compound  symmetry  case  theory  result  observed
orthorhombic lanthanum indium oxide  -  biaxially strained by +2% in the (001) plane  PBE  length of lattice vector a 6.131 Å; unit cell dimension b 8.513 Å; unit-cell edge length c 5.659 Å; calculated density 6.784 g/cc; mean nearest-neighbour (NN) spacing 2.238 Å; minimum first-shell coordination distance d$_{min}$ of In 2.187 Å  LaInO3 (Pnma): a = 5.92, b = 8.2, c = 5.71 Å (polycrystal, 95% dense, powder X-ray diffraction, on the paper's own axes)
Y$_{2}$Se$_{2}$HI  Pmm2  -  PBEsol  length of lattice vector a 3.763 Å; unit cell dimension b 3.872 Å; unit-cell edge length c 9.575 Å; calculated density 5.519 g/cc; mean nearest-neighbour (NN) spacing 2.538 Å; minimum first-shell coordination distance d$_{min}$ of I 2.976 Å  -
molybdenum mononitride (MoN)  P6$_{3}$/mmc  -  PBE  length of lattice vector a 2.860 Å; unit-cell edge length c 11.41 Å; calculated density 9.035 g/cc; mean nearest-neighbour (NN) spacing 2.166 Å; minimum first-shell coordination distance d$_{min}$ of Mo 2.150 Å; maximum distance from Mo to its first-shell neighbors 2.215 Å  MoN (hexagonal): density = 9.2 g/cm³ (298 K)
SnGeHf$_{2}$O$_{8}$  Cmm2  at 4 GPa  PBE  length of lattice vector a 6.682 Å; unit cell dimension b 6.694 Å; unit-cell edge length c 6.316 Å; calculated density 7.950 g/cc; mean nearest-neighbour (NN) spacing 1.990 Å; minimum first-shell coordination distance d$_{min}$ of Ge 1.933 Å  -
GaB$_{3}$N$_{2}$P$_{2}$  Amm2  at 4.5 GPa  PBEsol  length of lattice vector a 3.043 Å; unit cell dimension b 6.048 Å; unit-cell edge length c 8.760 Å; calculated density 3.958 g/cc; mean nearest-neighbour (NN) spacing 1.759 Å; minimum first-shell coordination distance d$_{min}$ of N 1.615 Å  -
Sn$_{2}$Ge$_{2}$SSe$_{3}$  Pm  at 1 GPa  rev-vdW-DF2  length of lattice vector a 4.404 Å; unit cell dimension b 3.965 Å; unit-cell edge length c 11.04 Å; calculated density 5.611 g/cc; mean nearest-neighbour (NN) spacing 2.634 Å; minimum first-shell coordination distance d$_{min}$ of Se 2.590 Å  -
ZrVBi$_{3}$Sb  Pnnm  -  PBE  length of lattice vector a 10.03 Å; unit cell dimension b 15.15 Å; unit-cell edge length c 4.018 Å  -
CuIn$_{2}$Sn$_{2}$  C2/c  biaxially strained by -0.5% in the (100) plane  PBEsol  length of lattice vector a 6.426 Å; unit cell dimension b 11.44 Å; unit-cell edge length c 6.189 Å; calculated density 7.753 g/cc; mean nearest-neighbour (NN) spacing 2.703 Å; minimum first-shell coordination distance d$_{min}$ of Sn 2.687 Å  -
Ga$_{2}$NP  P3m1  at 1.5 GPa  LDA  length of lattice vector a 3.461 Å; unit-cell edge length c 17.26 Å; calculated density 5.132 g/cc; mean nearest-neighbour (NN) spacing 2.053 Å  -
TiAuPdSn  F$\bar{4}$3m  at 15 GPa  PBEsol  length of lattice vector a 6.319 Å; calculated density 12.37 g/cc; mean nearest-neighbour (NN) spacing 2.736 Å; mean distance between the gold site and the 8 closest atoms 2.736 Å  -
ScAg$_{2}$NiF$_{7}$  Imma  -  PBE+U  length of lattice vector a 7.534 Å; unit cell dimension b 10.67 Å; unit-cell edge length c 7.911 Å  a = 7.463, b = 10.54, c = 7.771 Å (powder, on the paper's own axes)
B27 titanium monosilicide  -  -3.6% strain applied along the [100] axis  LDA  length of lattice vector a 6.179 Å; unit cell dimension b 3.646 Å; unit-cell edge length c 4.962 Å; calculated density 4.512 g/cc; mean nearest-neighbour (NN) spacing 2.456 Å; minimum first-shell coordination distance d$_{min}$ of Ti 2.525 Å  TiSi (Pnma): a = 6.55, b = 3.64, c = 4.99 Å (published cell of synthetic TiSi, on the paper's own axes); unstrained TiSi (orthorhombic, Pnma): density = 4.34 g/cm³ (printed as specific gravity)
indium gallium zinc oxide (InGaZnO$_{4}$)  R3m  biaxially strained by -1.2% in the (0001) plane  PBEsol  length of lattice vector a 3.278 Å; unit-cell edge length c 26.10 Å; calculated density 6.440 g/cc; mean nearest-neighbour (NN) spacing 1.980 Å; minimum first-shell coordination distance d$_{min}$ of O 1.892 Å; maximum distance from O to its first-shell neighbors 2.184 Å  InGaZnO4 (amorphous): density = 5.9 g/cm³ (film, X-ray reflectivity)
HfZrTiN$_{3}$  P3m1  -  PBEsol  length of lattice vector a 3.136 Å; unit-cell edge length c 7.639 Å; calculated density 9.177 g/cc; mean nearest-neighbour (NN) spacing 2.191 Å  -
ZrWGe$_{4}$  P2  -  PBE  length of lattice vector a 6.871 Å; unit cell dimension b 5.026 Å; unit-cell edge length c 8.723 Å; calculated density 9.353 g/cc; mean nearest-neighbour (NN) spacing 2.673 Å; conventional unit cell angle β 90.21 deg  -
Li$_{5}$Ni$_{2}$Mn$_{5}$O$_{12}$  C2  -  PBE+U  length of lattice vector a 5.174 Å; unit cell dimension b 8.968 Å; unit-cell edge length c 9.839 Å; conventional unit cell angle β 100.6 deg  -
TiTaAl$_{6}$  C2/m  biaxially strained by -1% in the (001) plane  PBEsol  length of lattice vector a 9.273 Å; unit cell dimension b 3.779 Å; unit-cell edge length c 7.671 Å; calculated density 5.279 g/cc; mean nearest-neighbour (NN) spacing 2.687 Å; minimum first-shell coordination distance d$_{min}$ of Ti 2.674 Å  -
CaSrHf$_{2}$O$_{6}$  P4/mmm  at 3 GPa  PBE  length of lattice vector a 4.096 Å; unit-cell edge length c 8.191 Å; calculated density 7.017 g/cc; mean nearest-neighbour (NN) spacing 2.212 Å  -
calcite (calcium carbonate)  -  at 6 GPa  PBEsol  length of lattice vector a 4.960 Å; unit-cell edge length c 16.05 Å; calculated density 2.916 g/cc; mean nearest-neighbour (NN) spacing 1.490 Å; minimum first-shell coordination distance d$_{min}$ of Ca 2.293 Å; maximum distance from Ca to its first-shell neighbors 2.293 Å  CaCO3 (calcite, R-3c) at ambient pressure: a = 4.99, c = 17.04 Å, density = 2.71 g/cm³ (298 K)
SrCaZrTiO$_{6}$  P4/n  -  PBE  length of lattice vector a 5.620 Å; unit-cell edge length c 8.121 Å; calculated density 4.697 g/cc; mean nearest-neighbour (NN) spacing 2.095 Å; minimum first-shell coordination distance d$_{min}$ of Sr 2.591 Å; maximum distance from Sr to its first-shell neighbors 2.811 Å  -
Sr$_{2}$GaAl$_{2}$Ge  Pmm2  biaxially strained by +1.5% in the (100) plane  PBEsol  length of lattice vector a 4.320 Å; unit cell dimension b 4.773 Å; unit-cell edge length c 7.621 Å; calculated density 3.926 g/cc; mean nearest-neighbour (NN) spacing 2.823 Å; minimum first-shell coordination distance d$_{min}$ of Al 2.492 Å  -
CrAl$_{5}$  P6$_{3}$22  biaxially strained by +1.5% in the (0001) plane  PBE  length of lattice vector a 4.901 Å; unit-cell edge length c 8.701 Å; calculated density 3.429 g/cc; mean nearest-neighbour (NN) spacing 2.714 Å; minimum first-shell coordination distance d$_{min}$ of Cr 2.707 Å; maximum distance from Cr to its first-shell neighbors 2.830 Å  -
natrite (disodium carbonate)  -  biaxially strained by +1.2% in the (100) plane  PBE  length of lattice vector a 8.891 Å; unit cell dimension b 5.404 Å; unit-cell edge length c 6.217 Å; calculated density 2.411 g/cc; mean nearest-neighbour (NN) spacing 1.695 Å; minimum first-shell coordination distance d$_{min}$ of Na 2.349 Å  Na2CO3 (C2/m): a = 8.905, b = 5.237, c = 6.045 Å (on the paper's own axes); unstrained Na2CO3 (monoclinic, C2/m): density = 2.532 g/cm³
ZnSiO3  R32  -3% uniaxial strain along [0001]  PBEsol  length of lattice vector a 4.948 Å; unit-cell edge length c 12.39 Å; calculated density 5.366 g/cc; mean nearest-neighbour (NN) spacing 1.830 Å; minimum first-shell coordination distance d$_{min}$ of Si 1.782 Å; maximum distance from Si to its first-shell neighbors 1.833 Å  unstrained ZnSiO3 (amorphous): density = 3.86 g/cm³ (glass)